Calculated properties

| compound | symmetry | case | theory | remark | volume per atom [Å3/atom] | experiment |
|---|---|---|---|---|---|---|
| monoclinic ReMn<sub>2</sub>CrTa<sub>2</sub> | C2/m, #12 | - | r2SCAN | doubtful | 14 | - |
| α-VSr<sub>2</sub>O<sub>4</sub> | I4/mmm, #139 | - | r2SCAN | - | 13 | volume = 13.22 Å³/atom (diffraction) |
| Li2MgPbSe4 | I-4 | - | LDA | - | 25 | - |
| tetragonal GaHg<sub>2</sub>CuS<sub>4</sub> | I-4, #82 | - | r2SCAN | - | 22 | - |
| orthorhombic Pb<sub>3</sub>SnSTe<sub>3</sub> | Pmm2, #25 | - | PET-OMat-S (machine-learned potential) | - | 33 | - |
| orthorhombic SnNi<sub>4</sub>Y | Cmmm, #65 | - | r2SCAN | - | 15 | - |
| monoclinic Al<sub>2</sub>NaS<sub>3</sub>I | Cm, #8 | - | r2SCAN | - | 27 | - |
| monoclinic Co<sub>5</sub>Ge | P2/m, #10 | - | PBEsol | doubtful: it relaxed to a cell whose proportions differ from the given one's by over 8% | 11 | - |
| antiperovskite InSc<sub>3</sub>N | - | - | PBEsol | - | 17 | volume = 17.60 Å³/atom (diffraction) |
| Mo2IrZn | P4/mmm | - | SevenNet-0 (machine-learned potential) | - | 15 | - |
| NaCl-type MgTe | - | +1.5% (001) biaxial strain | r2SCAN | - | 27 | unstrained MgTe (P63mc): volume = 33.00 Å³/atom (diffraction) |
| orthorhombic AgMgCsSe<sub>2</sub> | Cmme, #67 | - | r2SCAN | - | 31 | - |
| orthorhombic CdBe<sub>2</sub>S<sub>2</sub>Se | Cmc2<sub>1</sub>, #36 | - | PBEsol | - | 18 | - |
| tetragonal ordered TiPtSi<sub>0.5</sub>Ge<sub>0.5</sub> | P-4m2, #115 | - | LDA | - | 17 | - |
| monoclinic Pt<sub>10</sub>TaHf | C2/m, #12 | -2% (001) biaxial strain | HSE06 | - | 15 | - |
| tetragonal Al<sub>2</sub>RhPtIr<sub>2</sub> | P4mm, #99 | - | r2SCAN | - | 14 | - |